optB88-vdW run on Sn₂Pt₂S₇Se [Cm], 2D sheet, 2 monolayers finished: electron effective mass m* = 0.79 m_e
PET-OMat-S (machine-learned potential) run on HfZr₂Ni₃Al₃(010) surface [Amm2], thickness t = 17.8 Å finished: specific surface energy = 1.97 J/m²
r2SCAN+D3(BJ) run on Bi₂Sb₂S₃TeSe₂ [Pm] finished: harmonic mean of the directional hole effective masses = 0.499 m_e, ΔE_mix vs. R3m Bi₂Sb₂S₃Te₃ and R3m Bi₂Sb₂S₃Se₃ = 3.491 meV atom⁻¹
DFT-PBEsol run on M'-YTaO₄ finished: average distance from Ta to its 6 nearest neighbors = 2.018 angstrom
DFT-PBE run on HgLi3 [Fm-3m] finished: lattice constant a = 6.532 angstrom, volumetric mass density = 5.276 g/cm³, ⟨d_NN⟩ = 2.829 angstrom, average distance from Hg to its 8 nearest neighbors = 2.829 angstrom [experimental value: a = 6.548 Å (Li3Bi type, cubic)]
HSE06@PBE run on ordered Ga₀.₈Al₀.₂As(11-20) surface [Cm], thickness t = 6.0 Å finished: theoretical minimum direct band gap = 1.166 eV [experimental value: Ga0.8Al0.2As (alloy, F-43m): band gap 1.7 eV (film, host layers of quantum well solar cell)]
PBEsol+D3 run on ordered Mg₀.₂Zn₀.₈O [Cm], point defect N_{O} (site 1 of 5), 1-in-15 replacement finished: theoretical largest energy gap near the Fermi level = 0.946 eV, theoretical highest occupied to lowest unoccupied eigenvalue gap = 0.000 eV [experimental value: Mg0.2Zn0.8O (wurtzite, P63mc): band gap 3.58 eV (film, 300 K, UV-Vis transmittance and reflectance)]
WC run on ordered NiP₀.₅As₀.₅ [C2/m], neutral point defect Vac_{As}, 32-atom supercell, elemental reference states (remark: doubtful: it includes the strain energy of another functional's geometry) finished: formation energy E_f = 1.13 eV
DFT-r2SCAN run on HfVSe₄(001) surface [P2₁/c], thickness t = 6.0 Å finished: average DOS within approximately ±0.2 eV of the Fermi level = 0.257 states/eV per atom, spin polarisation near the Fermi level = 82.02 %, highest spin moment of any atom = 1.265 μ_B
rVV10 run on molysite (FeCl₃), 2D sheet, 2 monolayers (remark: not the ground state) finished: electron affinity χ = 6.89 eV
DFT-PBE run on La2SSe2 [P-6m2], (11-20) surface, 7.0 Å film finished: ⟨d_NN⟩ = 2.805 angstrom, film thickness (nucleus to nucleus) = 4.759 angstrom, smallest interatomic separation = 2.614 angstrom
DFT-PBEsol run on LaY₂LuO₆ [P3m1], neutral point defect Luᵢ, 30-atom supercell finished: maximum host-atom displacement = 0.362 angstrom
DFT-r2SCAN run on YPaO₄(110) surface [I4₁/amd], thickness t = 3.8 Å finished: ionisation energy = 5.58 eV
rev-vdW-DF2 run on orthorhombic PdSi(100) surface, thickness t = 8.3 Å (remark: doubtful: it includes the strain energy of another functional's geometry) finished: specific surface energy = 1.75 J/m²
CHGNet 0.3.0 (machine-learned potential) run on Ag₃O₄(010) surface [P2₁/c], thickness t = 13.8 Å finished: specific surface energy = 0.59 J/m²
DFT-PBEsol run on TiBiFeRuO₆ [R3] finished: volumetric mass density = 7.417 g/cm³, ⟨d_NN⟩ = 2.007 angstrom, lattice constant a = 5.311 angstrom, lattice constant c = 14.01 angstrom, average distance from Ru to its 6 nearest neighbors = 2.071 angstrom, average distance from Fe to its 6 nearest neighbors = 2.066 angstrom
DFT-PBE run on Ba₂Pd₄P₂SbAs [I4mm] (remark: doubtful) finished: average DOS within approximately ±0.4 eV of the Fermi level = 0.389 states/eV per atom
rev-vdW-DF2 run on WSeTe [P-6m2], point defect Sc_{W} (next to 6 Se), 1-in-8 replacement finished: ΔE_sub = -1.19 eV
DFT-r2SCAN run on TaMo₃Se₈, neutral point defect Vac_{Se} (site 4 of 4) in a sheet, 36-atom supercell finished: thickness d from the bottommost to the topmost atom = 3.544 angstrom, mean outward relaxation of the nearest neighbours around the defect = -0.077 angstrom, maximum host-atom displacement = 0.206 angstrom
DFT (LDA) run on TaWN₂(11-20) surface [P3m1], thickness t = 9.0 Å finished: specific surface energy = 1.54 J/m²
DFT (LDA) run on InPbTe₂ [P4/mmm] finished: average DOS within approximately ±0.2 eV of the Fermi level = 0.404 states/eV per atom, Fermi-surface average of v_F = 5.712 10⁵ m/s
DFT-PBE run on CuInS₂ [P6₃/mmc], point defect Zn_{Cu}, 1-in-8 replacement finished: lattice constant a = 3.966 angstrom, lattice constant c = 14.08 angstrom, mean dopant-site bond length (CN = 2) = 2.153 angstrom, per-atom volume change ΔV/V_0 = 1.574 %
DFT-PBE run on Pt₂Rh(0001) surface [P-3m1], thickness t = 20.4 Å finished: ⟨d_NN⟩ = 2.741 angstrom, film thickness (nucleus to nucleus) = 18.02 angstrom, smallest interatomic separation = 2.730 angstrom
HSE06@PBE run on Ga3P2As [P3m1], (11-20) surface, 3.9 Å film finished: electron affinity χ = 3.38 eV